Simulation summary

| Formula | Space group | System | Method | Remark | Result | lab value |
|---|---|---|---|---|---|---|
| Ti5Pt3 | P-4m2 | - | PET-MAD-S 1.6 (machine-learned potential) | - | softest optical mode frequency at q = 0 (negative if unstable) 81.87 cm⁻¹ | - |
| Li2CaTiO4 | I-42m | - | sX-LDA | - | calculated lowest direct band-gap energy E_dir 6.525 eV; harmonic mean of the directional hole effective masses 2.724 m₀ | - |
| SrMoF6 | I4/m | +1% uniaxial deformation along [110] | vdW-DF-C09 | - | N(E) within ~0.2 eV of EF 0.974 states/eV per atom; spin polarization near the Fermi level 100 %; highest spin magnetic moment among all atomic sites 1.616 Bohr magnetons | - |
| ordered InAs0.4Sb0.6 | Imm2 | - | GGA-PBEsol | - | softest optical mode frequency at q = 0 (negative if unstable) 34.35 cm⁻¹ | - |
| CuSiSbS | R3m | - | r2SCAN meta-GGA | - | ΔHf -0.22 eV/atom | - |
| NaK2Cl3 | I4/mmm | - | GGA-PBEsol | without LO-TO splitting | highest optical phonon frequency at Γ 184 cm⁻¹ | - |
| CdIn2O4 (cadmium indium oxide) | P-42m | - | HSE06 hybrid DFT | - | crystallographic density Dx 5.495 g/cm³; ⟨dNN⟩ 2.076 Å; unit-cell edge length a 4.868 Å; c lattice constant 5.178 Å; average nearest-neighbor distance at the 4-coordinate In site 2.057 Å | CdIn2O4 (spinel, Fd-3m): density 6.92 g/cm³ (powder) |
| Ta2MoLi | P4/mmm | - | HSEsol | - | N(E) within ~0.2 eV of EF 0.610 states/eV per atom; average Fermi velocity 4.865 10⁵ m/s | - |
| K2Li2TiSe4 | C222 | - | GGA-PBEsol | - | calculated electronic band gap 1.66 eV | - |
| ordered Sn0.6Ge0.4 | Imm2 | P = 2 GPa | GGA-PBEsol | - | N(E) within ~0.2 eV of EF 0.092 states/eV per atom | - |
| KAlSbH | R3m | +2% (0001) biaxial strain, out-of-plane dimension fixed | WC | - | strain energy 5.448 meV atom⁻¹; mean in-plane normal stress in the tension-positive convention 1.631 GPa | - |
| Hf2TiSe6 | R-3 | - | r2SCAN+D3(BJ) | without LO-TO splitting | highest optical phonon frequency at Γ 252 cm⁻¹ | - |
| CrFe2ZnN | P4/mmm | - | GGA-PBEsol | - | volume per atom 10.3 Å³ per atom | - |
| RbGdIn2I6 | R3 | - | r2SCAN meta-GGA | without LO-TO splitting | highest optical phonon frequency at Γ 124 cm⁻¹ | - |
| Mo2NbIr | P4_2/mmc | - | SevenNet-l3i5 (machine-learned potential) | - | elastic stiffness c44 57.53 GPa; Voigt-Reuss-Hill Poisson ratio ν_VRH 0.366; longitudinal acoustic velocity (polycrystalline average) 5.480 km/s; speed of sound (shear waves, polycrystal) 2.518 km/s; Debye temperature ΘD from the average sound velocity 334.0 K | - |
| InGaAl2N4 | P3m1 | - | GGA-PBEsol | - | volume per atom 11.9 Å³ per atom | - |
| A-lanthanum sesquioxide | - | +1.5% uniaxial deformation along [1-100] | GGA-PBEsol | without LO-TO splitting | highest optical phonon frequency at Γ 438 cm⁻¹ | unstrained La2O3 (P-3m1): highest zone-centre phonon 408 cm⁻¹ (single crystal, Raman spectroscopy) |
| Ba2SrLa3Ca6 | I4mm | +1.5% equibiaxial strain in (110) | HSE06 hybrid DFT | - | calculated electronic band gap 0.00 eV | - |
| InAu2Sb | R-3m | - | r2SCAN+SOC | - | N(E) within ~0.2 eV of EF 0.433 states/eV per atom; average Fermi velocity 10.78 10⁵ m/s | - |
| AlNbO4 (aluminum orthoniobate) | F-43m | - | BEEF-vdW | - | softest optical mode frequency at q = 0 (negative if unstable) 16.78 cm⁻¹ | - |
| ScTiRh4Ge4 | Cmmm | - | GGA-PBEsol | - | ΔHf -0.63 eV/atom | - |
| SiGe2 | P-3m1 | - | GGA-PBEsol | - | softest optical mode frequency at q = 0 (negative if unstable) 60.24 cm⁻¹; lattice thermal conductivity at room temperature, averaged over x, y and z 45.11 W/m·K; 300 K lattice thermal conductivity (LTC) transverse to the c axis 49.25 W/m·K; κL along the c axis at room temperature 36.84 W/m·K; isotopically pure lattice thermal conductivity κ_pure at room temperature, averaged over x, y and z 50.35 W/m·K | - |
| Sc3CuZn3Si2 | P-62m | - | GGA-PBEsol | - | room-temperature resistivity 24.7 μΩ-cm | - |
| MoPd | Pmma | - | GGA-PBEsol | - | N(E) within ~0.2 eV of EF 0.804 states/eV per atom; average Fermi velocity 3.804 10⁵ m/s | - |